Calculated properties

- CoFe₉Mn₂ in P6̄m2: MEAM (force field) average volume per atom 11.8 A^3/atom
- TaNbS4 in R3m: SCAN+rVV10 average volume per atom 19.2 A^3/atom
- TaP in I41md, +1.6% uniaxial strain along [110]: DFT-HSE06 average volume per atom 15.7 A^3/atom
- FePt4PdSb in P4/mmm: DFT-PBEsol average volume per atom 16.3 A^3/atom
- PdNiK₄S₄ in C2/m, -2.4% biaxial strain in the (001) plane: DFT-r2SCAN average volume per atom 22.7 A^3/atom
- NiIrSi in P4/nmm: r²SCAN-L average volume per atom 12.5 A^3/atom
- ZnCa₂SeO₆ in R3̄: DFT-PBEsol average volume per atom 10.9 A^3/atom
- Hf2PdSb3 in P-4m2: DFT-PBEsol average volume per atom 21.5 A^3/atom
- IrTi₂WO₈ in Cmm2, at 5 GPa: DFT-r2SCAN average volume per atom 10.6 A^3/atom
- YSi₂ in C2/m: DFT (LDA) average volume per atom 18.7 A^3/atom [experimental value: YSi2 (P6/mmm): volume = 17.53 Å³/atom (diffraction)]
- Ti₃S₅Se in P3m1: r²SCAN+D3(BJ) average volume per atom 19.5 A^3/atom
- SnAlAgTe₄ in I4̄: DFT-PBEsol average volume per atom 32.0 A^3/atom